Benchmark for beta-Rb2C2O4

### Volume
| source | value | notes |
|---|---|---|
| lab | 16.09 Å³/atom | diffraction |
| r2SCAN+rVV10 | 15.58 Å³/atom | calculated |
| HSE06 | 16.54 Å³/atom | calculated |
| r²SCAN | 16.05 Å³/atom | calculated |
| r2SCAN+D3(BJ) | 15.75 Å³/atom | calculated |
| PBEsol | 15.9 Å³/atom | calculated |
| SevenNet-0+D3(BJ) (machine-learned potential) | 16.2 Å³/atom | calculated |